Within r2SCAN, Pt3Y5 in Pnma is found to have an atomic volume of 24.7 Å³ per atom.
Fe2Mn2N in P4/mmm was studied in r2SCAN, where its net spin moment equals 2.47 μB/atom.
LuCuTe2 in Pnma was studied in HSE06, where its calculated direct gap E_g^dir equals 1.14 eV.
Re2HfO9 in P-4m2 was studied in HSE06, where its calculated energy band gap equals 3.79 eV.
NaLi3B4O8 in P1 was studied in r2SCAN, where its volumetric mass density equals 2.18 g cm⁻³, its formation energy ΔE_cp relative to the most competing phases equals 41 meV/atom and its cohesive energy (E_coh) equals 5.82 eV per atom.
Within r2SCAN, InMg2Li2 in R-3m is found to have a spectral bandwidth of optical hyperbolicity of 0.00 eV, a chroma √(a*² + b*²) of 7, a L* of 86, a colour coordinate a* of 1, a CIE b* of -7 and a lowest plasma energy ħω_p over all polarisations of 5.94 eV.
Within PBEsol, Ga3CuY in I4mm is found to have an atomic volume of 17.2 Å³ per atom.
Within r2SCAN, InSn2F5 in P-1 is found to have a volumetric mass density of 4.64 g cm⁻³ and a cohesive energy (E_coh) of 3.91 eV per atom.
Within r2SCAN, for the best-conducting or the mean polarisation, CuScSi in P-62m (remark: above a zero of ε1 at 0.53 eV that is too damped to count) is found to have a first plasmon energy E_p (best-conducting or mean polarisation) of 16.79 eV.
Within r2SCAN+rVV10, In2PbSe4 in Cccm is found to have an atomic volume of 28.4 Å³ per atom.
Within r2SCAN, MnP-type VAs (non-spin-polarized) is found to have a formation energy of -0.57 eV per atom.
TlI3 in R-3m was studied in r2SCAN, where its high-frequency dielectric constant equals 6.46.
Within r2SCAN, MgLi2SiS4 in I-42m is found to have a calculated energy band gap of 3.67 eV.
Pb2AcF7 in R3m was studied in r2SCAN+rVV10, where its formation energy equals -3.37 eV per atom.
Within r2SCAN, Tl2Hg2Sm3Na2 in I4/mmm (remark: 4f moments left out; the magnetic order is undecided) is found to have a net spin moment of 0.12 μB/atom.
Within r2SCAN+rVV10, Y3LiSiSe6S in P21 is found to have a volumetric mass density of 5.02 g cm⁻³, a formation energy ΔE_cp relative to the most competing phases of 1 meV/atom and a cohesive energy (E_coh) of 4.96 eV per atom.
Within r2SCAN, of the electrons alone, at long wavelengths, BiNaCl4 in P-1 is found to have an optical refractive index of 1.905 and a linear birefringence of 0.176.
Within r2SCAN, Rh3LuH4 in Pm-3m is found to have a formation energy of -0.34 eV per atom.
Within PBE, RhTcSi2 in P21 is found to have an atomic volume of 13.5 Å³ per atom.
LuTe in P63/mmc was studied in phonons alone in r2SCAN, at 300 K, where its mean free path of conduction electrons at 300 K with the r2SCAN meta-GGA equals 4.1 nm.
BiAg3O3 in I41 was studied in r2SCAN, where its net spin moment equals 0.00 μB/atom.
La4GeSiI4 in P-3m1 (temperature: 300) was studied in Boltzmann equation in PET-MAD, on a structure that the potential relaxed and DFT didn't, where its average lattice thermal conductivity at 300 K from the Boltzmann transport equation with a machine-learned potential equals 2.56 W/(m K), its lattice thermal conductivity along the most conductive direction at 300 K from the Boltzmann transport equation with a machine-learned potential equals 3.76 W/(m K), its LTC in the most thermally resistive direction at 300 K from the phonon Boltzmann equation with MLIP force constants equals 0.14 W/(m K), its κ_L,max/κ_L,min at 300 K (MLIP, BTE) equals 25.98, its directionally averaged lattice thermal conductivity κ_L of the isotopically pure crystal at 300 K from the phonon BTE with an ML potential equals 2.56 W/(m K) and its average phonon linewidth-to-frequency ratio at 300 K from the Boltzmann transport equation with a machine-learned interatomic potential equals 2.0 %.
Within PBEsol, BaSmO4B in P-6m2 (remark: 4f levels left out) is found to have a calculated direct gap E_g^dir of 3.42 eV.
Within r2SCAN+rVV10, RbAs4O6Br in F-43m is found to have an atomic volume of 20.2 Å³ per atom.
Within HSE06+D3, CdIBr in Pmc21 is found to have an atomic volume of 35.9 Å³ per atom.
Within r2SCAN, Hf3CN2 in P-3m1 is found to have a spectral bandwidth of optical hyperbolicity of 0.00 eV, a chroma √(a*² + b*²) of 58, a L* of 85, a colour coordinate a* of 2, a CIE b* of 58 and a lowest plasma energy ħω_p over all polarisations of 7.13 eV.
BiBr3 in C2/m was studied in r2SCAN+rVV10, where its atomic volume equals 35.3 Å³ per atom. Experimentally, it has a volume of 36.37 Å³/atom (diffraction).
Within r2SCAN+rVV10, CaSbBr in P4/nmm is found to have a planar-surface α_s of 42 %, a plasmonic figure of merit −ε′/ε″ at 633 nm of 1.35, a R(633 nm) of 65 %, a visible light transmittance of a film 10 nm thick of 76 %, a polarization contrast in reflectance at 633 nm of 61 points and a ratio of the two largest principal plasma energies (smaller/larger) of 1.
Within anisotropic Eliashberg theory in PBEsol, with spin-orbit coupling, GaHgCa2 in Fm-3m is found to have an anisotropic Migdal–Eliashberg critical temperature T_c with spin–orbit coupling (SOC) of 0.6 K.
Zr2PN in P63/mmc was studied in r2SCAN+rVV10, where its volumetric mass density equals 6.26 g cm⁻³, its formation energy ΔE_cp relative to the most competing phases equals 93 meV/atom, its cohesive energy (E_coh) equals 6.77 eV per atom and its DOS(E_F) equals 0.14 per eV per atom.
Within r2SCAN, WNbKO6 in P1 is found to have a volumetric mass density of 4.83 g cm⁻³, a formation energy ΔE_cp relative to the most competing phases of 6 meV/atom and a cohesive energy (E_coh) of 6.18 eV per atom.
MgCuGe in P4/nmm was studied in phonons alone in r2SCAN, at 300 K, where its mean free path of conduction electrons at 300 K with the r2SCAN meta-GGA equals 14.8 nm.